First-principles data

trigonal MgZn5Se3Te3 [P3m1, no. 156]
functional: PET-OMat-S (machine-learned potential)
lowest Γ-point phonon frequency excluding acoustic modes (imaginary reported as negative): 23.70 cm⁻¹

tetragonal Mn6ZnSnC2 [P4/mmm, no. 123]
functional: MACE-MPA-0 (machine-learned potential)
remark: without LO-TO splitting
highest Γ-point phonon frequency: 524 cm⁻¹

perovskite BaZrS3 [Pnma, no. 62], +2% biaxial strain in the (100) plane
functional: PBEsol
remark: without LO-TO splitting
highest Γ-point phonon frequency: 358 cm⁻¹

trigonal Pt2Ni3Ge2Si3 [P3m1, no. 156], at 3 GPa
functional: r²SCAN
ΔV/V0: -2.295 %

zinc-blende CuCl [F-43m, no. 216], +2% uniaxial strain along [001], other dimensions held
functional: GFN1-xTB (tight binding)
energy difference ΔE with respect to the unstrained lattice: 1.790 meV atom⁻¹
uniaxial stress (tension positive): 1.359 GPa

hexagonal MoReS4 [P-6m2, no. 187], on the lattice of MoReSe4
functional: rVV10
average nearest-neighbor distance: 2.456 Å
average of the 3 shortest interatomic distances from the S site: 2.456 Å

hexagonal ordered NiP0.5As0.5 [P-6m2, no. 187], +1% biaxial strain in the (0001) plane
functional: PBEsol
D(E) averaged from about 0.2 eV below to about 0.2 eV above EF: 0.525 states/eV per atom
energy difference ΔE with respect to the unstrained lattice: 2.185 meV atom⁻¹
avg. in-plane stress (+ = tension): 2.745 GPa

orthorhombic VTaSi2 [Pmmm, no. 47], at 20 GPa
functional: r²SCAN
cell volume per atom: 13.0 A^3/atom

cubic LiRhPdBi [F-43m, no. 216]
functional: PBEsol
D(E) averaged from about 0.2 eV below to about 0.2 eV above EF: 0.720 states/eV per atom
average vF: 4.281 10⁵ m/s

CrB4 [Immm]
functional: PET-OMat-S (machine-learned potential)
cell volume per atom: 7.4 A^3/atom
experiment: volume 7.45 Å³/atom (diffraction)

Pb5STe4 [I4/mmm]
functional: PBE
conduction-band effective mass: 0.19 m_e

rhombohedral RbLaS2 [R-3m, no. 166], +2.4% biaxial strain in the (10-10) plane, other dimensions held
functional: r²SCAN
remark: without LO-TO splitting
highest Γ-point phonon frequency: 234 cm⁻¹

hexagonal NbP [P63/mmc, no. 194], started as wurtzite
functional: PBEsol
bulk modulus: 147 GPa
experiment: NbP (I41md): bulk modulus 207 GPa (synchrotron XRD in a diamond anvil cell)

tetragonal Sr2HfNbO6 [I4/m, no. 87], -2.25% biaxial strain in the (100) plane, other dimensions held
functional: PBEsol
computed Eg: 0.00 eV

Cs2O6IBr [Cm]
functional: SevenNet-0 (machine-learned potential)
GH: 8.38 GPa
isotropic Young's modulus in the Voigt–Reuss–Hill (VRH) scheme: 21.29 GPa
νH: 0.270
longitudinal sound velocity vl (polycrystalline): 2.476 km/s
speed of sound (shear waves, polycrystal): 1.390 km/s
Debye temperature from elastic constants: 165.0 K

tetragonal HfWO5 [I4mm, no. 107], at 5 GPa
functional: PET-OMAD-S (machine-learned potential)
cell volume per atom: 18.5 A^3/atom

Cs4AlNbBr12 [R-3m]
functional: SevenNet-l3i5 (machine-learned potential)
stiffness matrix element C44: 2.23 GPa
νH: 0.313
longitudinal sound velocity vl (polycrystalline): 1.733 km/s
speed of sound (shear waves, polycrystal): 0.904 km/s
Debye temperature from elastic constants: 87.90 K

trigonal Mg2GeO4 [P-3m1, no. 164], -1.6% uniaxial strain along [11-20]
functional: PBE
cell volume per atom: 11.3 A^3/atom
experiment: unstrained Mg2GeO4 (Fd-3m): volume 10.01 Å³/atom (diffraction)

trigonal VMoS3Se [P3m1, no. 156], on the lattice of TaMoS3Se
functional: LDA
magnetization M: 0.12 Bohr magnetons per atom

BiSbSe2Te, 2D slab, -1% biaxial strain in its plane
functional: PBEsol
E_vac − E_CBM: 4.62 eV

trigonal LuYO3 [P3m1, no. 156]
functional: PBE
heat of formation: -3.49 eV per atom

orthorhombic BaI2 [Pnma]
functional: PBEsol
cell volume per atom: 40.5 A^3/atom
experiment: volume 42.18 Å³/atom (diffraction)

IrNbS [Pmn21]
functional: PBEsol
hole conductivity effective mass (directional harmonic mean): 0.429 m_e

trigonal CdMn3S4 [P-3m1, no. 164], at 1.5 GPa
functional: PET-OMat-S (machine-learned potential)
cell volume per atom: 16.8 A^3/atom